Computed values

When tetragonal S2SeTe3Zn6 (P-4m2) is calculated with PBE0@PBE, the theoretical band gap is 2.59 eV.
When the (010) surface of SnPbSTe (Cm) (6.6 Å film) is calculated with WC, the theoretical band gap is 0.46 eV.
When SrEuSi3Ge (Imm2) is calculated with r2SCAN meta-GGA, the theoretical band gap is 0.00 eV.
We ran PBE0@PBE on HfSiO4 (Cmmm) and found that its theoretical band gap is 4.43 eV. In experiments on HfSiO4 (amorphous), the band gap is 6.0 eV.
When the (110) facet of monoclinic Ge2Si4W3 (C2/m) (thickness t = 7.6 Å) is calculated with DFT (PBEsol), the theoretical band gap is 0.00 eV.
When ScGa2Al3N6 (C2/m) is calculated with DFT (PBE), the theoretical band gap is 2.79 eV.
When the (0001) facet of hexagonal close-packed Pb (thickness t = 14.6 Å) is calculated with LDA (VWN), the theoretical band gap is 0.00 eV. When bulk Pb (Fm-3m) is measured, the band gap is 0 eV (a metal, no gap).
When a sheet of gamma-GaSe (R3m) (3 layers) is calculated with PBE+D3(BJ), the theoretical band gap is 1.25 eV. In experiments on GaSe (R3m), the band gap is 3.0 eV (film, doped, 2 layers, 77 K, Scanning tunnelling spectroscopy).
When the (001) facet of rock-salt LaTe (thickness t = 16.2 Å) is calculated with RPBE, the theoretical band gap is 0.00 eV. In experiments on bulk LaTe (NaCl type, Fm-3m), the band gap is 0 eV (a metal, no gap).
We ran PBEsol+D3(BJ) on alpha-PbO2-type O2Si and found that its theoretical band gap is 5.78 eV. As measured, O2Si (quartz, P3121) has a band gap of 9.3 eV (single crystal, 298 K, indirect).
We ran DFT-LDA on the (100) facet of tetragonal O6ScSr2V (I4/m) (thickness t = 5.5 Å) and found that its theoretical band gap is 2.04 eV.
We ran LDA (VWN) on a (100) film of TiSi (about 11 Å thick) and found that its theoretical band gap is 0.00 eV.
When a 2D slab of orthorhombic Br2Pb (Cmce) (1 layer thick) is calculated with LAK, the theoretical band gap is 3.39 eV. Measurements on bulk Br2Pb (Pnma) find a band gap of 4.23 eV (from exciton spectrum).
We ran DFT (PBEsol) on trigonal GeSb2Sn (P-3m1) and found that its theoretical band gap is 0.00 eV.
We ran DFT (PBE) on the (110) facet of orthorhombic B4Mo (Immm) (thickness t = 10.2 Å) and found that its theoretical band gap is 0.00 eV.
When c-BN is calculated with GW (G₀W₀@PBE), the theoretical band gap is 5.98 eV. Experiment gives BN (F-43m) a band gap of 6.4 eV (zincblende, 300 K, indirect).
We ran HSE03 on the (010) surface of NbVO5 (Cm) (5.5 Å film) and found that its theoretical band gap is 2.92 eV.
We ran rev-vdW-DF2 on the (110) facet of NaCl-type SeSn (thickness t = 12.6 Å) and found that its theoretical band gap is 0.43 eV. Experiment gives bulk SeSn (orthorhombic GeSe-type, Pnma) a band gap of 0.92 eV.
When trigonal Ge2S5SbSc (P3m1) is calculated with PBEsol0, the theoretical band gap is 1.56 eV.
When the (110) facet of tetragonal C2TiV (P4/mmm) (thickness t = 10.5 Å) is calculated with DFT (PBEsol), the theoretical band gap is 0.00 eV.
When the (110) facet of tetragonal Al2CoMn (P4/mmm) (thickness t = 7.9 Å) is calculated with DFT (PBEsol), the theoretical band gap is 0.00 eV.
When cadmoselite (CdSe) is calculated with HSEsol, the theoretical band gap is 1.48 eV. Experimentally, CdSe (P63mc) has a band gap of 1.74 eV (300 K).
When the (11-20) surface of Mg2AsI (R3m) (6.7 Å film) is calculated with PBE+D3, the theoretical band gap is 1.39 eV.
We ran HSE06@PBE on the (100) surface of GaAlN2 (Pmn21) (6.3 Å film) and found that its theoretical band gap is 3.44 eV.